* Sr2Bi2O5 [Pnma]: GGA-PBEsol formation energy -2.01 eV/atom
* CsSmCdSe3 [Cmcm]: r2SCAN0 (remark: 4f levels left out) computed band gap 4.00 eV; vs observed: band gap 2.45 eV (single crystal, (001) face)
* potassium fluoride [Fm-3m], at the r²SCAN equilibrium geometry: LC-ωPBE computed least direct gap 13.99 eV; vs observed: band gap 10.9 eV
* tarapacaite (dipotassium chromate): r2SCAN0 volume 16.3 Å³/atom; vs observed: volume 16.84 Å³/atom (diffraction)
* orthorhombic palladium disulfide, at the r²SCAN equilibrium geometry: PBE0 computed least direct gap 2.70 eV
* spinel CoCr2O4 [Fd-3m]: HSE06+D3 (remark: D3 may have made this false) spin moment of Co 2.49 μB, spin moment of Cr 2.45 μB
* Cs2W3O9(TeO3) [P63]: r2SCAN, Reuss's bound, as under hydrostatic pressure bulk modulus 46 GPa
* Magnéli phase V5O9 [P-1]: B3LYP spin moment of V 1.53 μB
* barium magnesium tantalum oxide [P-3m1]: LAK volume 14.0 Å³/atom; vs observed: volume 13.65 Å³/atom (diffraction)
* Cs2Ag2TiS4 [P42/mcm], structure from r2SCAN with the rVV10 vdW correction: DD-r2SCANH with spin-orbit coupling computed band gap 3.02 eV; vs observed: band gap 2.44 eV (optical absorption)
* Mn2SiO4 [Pnma]: r2SCAN0 (remark: in its own antiferromagnetic order) net magnetic moment 0.00 μB/atom
* hcp Ho [P63/mmc]: PET-OMat, Reuss's bound at 300 K, on a structure that the potential relaxed and DFT didn't bulk modulus 36 GPa; vs observed: bulk modulus 40.4 GPa (298 K)
* ferberite (FeWO4) [P2/c]: vdW-DF2 volume 11.8 Å³/atom; vs observed: volume 11.66 Å³/atom (diffraction)
* wurtzite cadmium monosulfide [P63mc]: HSE06+D3 (remark: the highest of several in any direction) LO phonon at Γ 310 cm⁻¹; vs observed: zone-centre LO phonon 306 cm⁻¹ (wurtzite)
* diamond-cubic germanium [Fd-3m]: RPBE isotropic shear modulus 44.0 GPa, isotropic Young's modulus 104 GPa, isotropic Poisson's ratio 0.181, elastic constant C11 98.0 GPa, elastic constant C12 32.2 GPa, elastic constant C13 32.2 GPa; vs observed: shear modulus 55 GPa (polycrystal, 298 K), Young's modulus 128 GPa, Poisson's ratio 0.207 (isotropic average of measured elastic constants), C11 129 GPa (cubic, single crystal, 298 K), C12 49.23 GPa
* cadmium telluromolybdate [P-421m]: HSE computed least direct gap 4.64 eV; vs observed: band gap 3.59 eV (tetragonal)
* tetragonal Fe2B [I4/mcm]: GGA-PBE formation energy -0.31 eV/atom; vs observed: formation enthalpy -71.13 kJ/mol (298 K)
* α-CsCl [Pm-3m]: vdW-DF-cx volume 34.0 Å³/atom; vs observed: volume 35.04 Å³/atom (diffraction)
* yttrium monoaluminate perovskite: BEEF-vdW computed band gap 5.70 eV
* galena (PbS) [Fm-3m]: PET-MAD, harmonic, on a structure that the potential relaxed and DFT didn't TO phonon at Γ 73.5 cm⁻¹; vs observed: zone-centre TO phonon 8.2 meV, or 66.1 cm⁻¹ (far-infrared reflection)
* Ni2MnGa [Fm-3m]: GGA-PBE spin moment of Ni 0.38 μB, spin moment of Mn 3.32 μB; vs observed: ordered moment 0.24 μB (L2_1, for Ni, extrapolated to 0 K by fit, polarised neutron scattering), ordered moment 3.84 μB (L2_1 austenite, for Mn, neutron diffraction)
* CeNiC2 [Amm2]: r2SCAN+D3 (remark: in its own antiferromagnetic order) net magnetic moment 0.00 μB/atom
* Tl4PbTe3 [I4/mcm]: r2SCAN+rVV10, corrected for spin-orbit coupling computed least direct gap 0.07 eV; vs observed: band gap 0.19 eV (tetragonal, single crystal, ellipsometry / UV-vis diffuse reflectance)
* nickel hexathiohypodiphosphate [C2/m]: GGA-PBEsol computed least direct gap 0.57 eV; vs observed: band gap 1.6 eV (monoclinic, approximate)
* NaOsO3 [Pnma]: RPBE spin moment of Os 0.83 μB; vs observed: ordered moment 1 μB (for Os, by neutrons and x-rays)
* wulfenite (lead molybdenum oxide) [I41/a]: PBE+D3 (remark: D3 may have made this false) volume 15.1 Å³/atom; vs observed: volume 14.88 Å³/atom (diffraction)
* monoclinic chromous sulfide: r²SCAN lattice constant a 3.816 Å, lattice constant b 5.890 Å, lattice constant c 6.060 Å, cell angle β 101.03 degrees
* Ga4SnS7 [Pc]: r2SCAN+D3 computed band gap 2.78 eV; vs observed: band gap 3.1 eV
* HgIn2Te4 [I-42m]: rVV10 elastic constant C33 37.1 GPa, elastic constant C44 16.7 GPa, elastic constant C66 22.5 GPa; vs observed: C33 44.7 GPa (defect stannite, single crystal, 77 K, ultrasonic), C44 21.4 GPa (defect stannite, single crystal, 77 K, ultrasonic), C66 24.1 GPa (defect stannite, single crystal, 77 K, ultrasonic)
* RhPb [P6/mmm]: HSEsol volume 20.1 Å³/atom; vs observed: volume 20.61 Å³/atom (diffraction)
* pyrochlore LHO: HSE06+D3 (remark: the highest polar mode's) TO phonon at Γ 517 cm⁻¹
* YGG (YGG), at the r²SCAN equilibrium geometry: DD-r2SCANH with spin-orbit coupling computed band gap 6.59 eV; vs observed: band gap 6.6 eV (garnet, 298 K)